Computed values

Q: What does DFT (PBE) give for CdHgSe2 in P-4m2 (remark: doubtful)?
A: The G_VRH is 13.10 GPa, the Hill-averaged Young's modulus is 35.65 GPa, the elastic tensor component C11 is 64.63 GPa, the elastic tensor component C12 is 26.27 GPa, the elastic tensor component C13 is 37.79 GPa and the elastic tensor component C33 is 52.29 GPa.

Task: estimate the BLYP result for SrZn2Ge2 in No. 139 (P = 1.5 GPa).
Answer: cell volume per atom 22.0 Å^3/atom

Task: estimate the GFN1-xTB (tight binding) result for an ultrathin sheet of NbMoSe4 (strained -0.8% along both in-plane axes).
Answer: DOS near EF (about ±0.2 eV) 0.699 states/eV per atom, E_strain 0.855 meV atom⁻¹ and avg. in-plane σ2D (tension > 0) -0.628 N/m

Task: estimate the DFT (PBE) result for Mg7SeTe6 in R-3m (+1.2% biaxial strain in the (0001) plane).
Answer: a-axis length 4.229 Å, c lattice constant 71.08 Å, mass density 4.591 g/cm^3, average nearest-neighbor distance ⟨dNN⟩ 2.963 Å, minimum first-shell distance around Se 2.873 Å and maximum distance from Se to its first-shell neighbors 2.873 Å

Task: estimate the HSE06@PBE result for zinc-blende GaN in F-43m (+3% biaxial strain in the (001) plane, other dimensions held).
Answer: theoretical direct gap Eg,dir 2.463 eV
Experimentally, unstrained GaN (zincblende, F-43m) has a band gap of 3.23 eV (direct, modulated photoreflectance).

Q: What does DFT (r2SCAN) give for NaTlZn2H6 in P4/mmm (at 5 GPa)?
A: The DOS near EF (about ±0.2 eV) is 0.060 states/eV per atom.

Task: estimate the DFT (PBE) result for MgZnSe2 in P3m1 (+2.4% biaxial strain in the (0001) plane).
Answer: E_strain 7.809 meV atom⁻¹ and half-trace of the in-plane stress tensor (compression negative) 2.074 GPa

Task: estimate the DFT (LDA) result for V2CN in No. 123 (-2.4% equibiaxial strain in (110)).
Answer: minimum optical phonon frequency ω_min at the Γ point (imaginary modes negative) 167.4 cm^-1

Task: estimate the DFT (PBE) result for In3Al2P5 in No. 160.
Answer: S-wave velocity of the polycrystalline material 3.085 km/s and elastic Debye temperature θD 354.0 K

Q: What does DFT (r2SCAN) give for Ca2Hg3Sn in No. 166 (remark: doubtful: the k-mesh, or the interpolation on it, may be too coarse)?
A: The DOS near EF (about ±0.2 eV) is 0.432 states/eV per atom.

Q: What does MACE-MPA-0 (machine-learned potential) give for AlInMnNi in P4/mmm (+2% biaxial strain in the (001) plane)?
A: The E_strain is 3.347 meV atom⁻¹ and the half-trace of the in-plane stress tensor (compression negative) is 1.829 GPa.

Task: estimate the B3LYP+D3(BJ) result for HfSiO4 in No. 4 (-3% equibiaxial strain in (001)) (remark: doubtful: it includes the strain energy of another functional's geometry).
Answer: E_strain -5.067 meV atom⁻¹

Q: What does PET-OMat-S (machine-learned potential) give for Cu in Fm-3m?
A: The cell volume per atom is 11.8 Å^3/atom.
In the lab, it shows a volume of 11.81 Å³/atom (diffraction).

Q: What does MACE-MPA-0 (machine-learned potential) give for Sn2CdZnO4 in Pm?
A: The bulk elastic modulus is 53 GPa.

Task: estimate the DFT (PBE) result for InGaAsSb in Pmm2 (-2.4% uniaxial strain along [100]).
Answer: a-axis length 4.256 Å, unit-cell edge length b 4.399 Å, c lattice constant 6.292 Å, mass density 5.375 g/cm^3, average nearest-neighbor distance ⟨dNN⟩ 2.612 Å and minimum first-shell distance around Sb 2.677 Å

Q: What does PBEsol+SOC give for an ultrathin sheet of WSSe (remark: doubtful)?
A: The E_vac − E_VBM is 4.89 eV.

Task: estimate the LDA+SOC result for SiGe in No. 119 (P = 2 GPa) (remark: doubtful: it includes the strain energy of another functional's geometry).
Answer: H − HWZ 151.9 meV atom⁻¹

Q: What does DFT (LDA) give for cubic BaCl2 in Fm-3m (+0.5% uniaxial strain along [001])?
A: The static dielectric constant ε0 is 6.9.
In the lab, unstrained BaCl2 (Pnma) shows a static permittivity of 11.4 (298 K, at 60 MHz).

Task: estimate the revTPSS result for bcc Zr.
Answer: DOS near EF (about ±0.2 eV) 1.749 states/eV per atom, average Fermi velocity 4.144 10⁵ m/s and ΔE relative to P6/mmm 88.83 meV atom⁻¹

Task: estimate the DFT (PBEsol) result for InGaAlP3 in No. 156 (+1% equibiaxial strain in (0001)).
Answer: minimum optical phonon frequency ω_min at the Γ point (imaginary modes negative) 57.65 cm^-1

Q: What does MACE-MPA-0 (machine-learned potential) give for SrCaCo2O5 in Pmmm (-1.6% biaxial strain in the (001) plane)?
A: The cell volume per atom is 12.2 Å^3/atom.

Q: What does DFT (PBEsol) give for hcp Mg (starting from hexagonal close packing)?
A: The DOS near EF (about ±0.2 eV) is 0.427 states/eV per atom, the G_VRH is 20.30 GPa, the Hill-averaged Young's modulus is 51.68 GPa, the elastic tensor component C11 is 65.49 GPa, the elastic tensor component C12 is 26.44 GPa and the elastic tensor component C13 is 21.76 GPa.
In experiments on it, the shear modulus is 17.2 GPa (hcp), the Young's modulus is 45 GPa (hexagonal), the C11 is 59.4 GPa (hcp, single crystal, 300 K, adiabatic), the C12 is 26.2 GPa (hexagonal, single crystal, 293 K, ultrasonic) and the C13 is 21.8 GPa (hcp).

Q: What does WC give for HgS2 in No. 205?
A: The cell volume per atom is 21.8 Å^3/atom.

Q: What does GW (G0W0@PBEsol) give for Mg2AsI in No. 160?
A: The theoretical bandgap is 1.67 eV.

Q: What does PET-OMat-S (machine-learned potential) give for RbAu3Se2 in No. 164 (+3.6% equibiaxial strain in (0001))?
A: The E_strain is 2.958 meV atom⁻¹ and the half-trace of the in-plane stress tensor (compression negative) is 0.403 GPa.

Task: estimate the MACE-MPA-0 (machine-learned potential) result for RuNiSi2 in No. 4 (-1% strain applied along the [010] axis).
Answer: cell volume per atom 12.1 Å^3/atom

Task: estimate the PET-OMAD-S+D3(BJ) (machine-learned potential) result for Cd2AsCl in No. 156 (+2.4% (0001) biaxial strain, out-of-plane dimension fixed).
Answer: E_strain 10.95 meV atom⁻¹ and half-trace of the in-plane stress tensor (compression negative) 2.514 GPa

Q: What does DFT (PBE) give for Ag2Cu2Al in R3m (+2.4% uniaxial strain along [0001])?
A: The cell volume per atom is 15.3 Å^3/atom.

Task: estimate the DFT (PBE) result for HfTiSi2 in No. 11.
Answer: a-axis length 5.148 Å, unit-cell edge length b 3.719 Å, c lattice constant 6.760 Å, mass density 7.250 g/cm^3, average nearest-neighbor distance ⟨dNN⟩ 2.541 Å and ∠(a, c) of the conventional cell 90.95 degrees

Q: What does DFT (PBEsol) give for MoSiC2 in No. 156 (+3% equibiaxial strain in (10-10))?
A: The average Fermi velocity is 3.545 10⁵ m/s, the E_strain is 27.71 meV atom⁻¹ and the half-trace of the in-plane stress tensor (compression negative) is 12.51 GPa.

Task: estimate the DFT (PBEsol) result for a sheet of WTaS3Se.
Answer: DOS near EF (about ±0.2 eV) 0.412 states/eV per atom

Q: What does DFT (PBE) give for NaLi2F3 in No. 139 (uniaxial ε_[001] = +2%, ε⊥ = 0)?
A: The E_strain is 0.760 meV atom⁻¹ and the uniaxial normal stress (compression negative) is 1.841 GPa.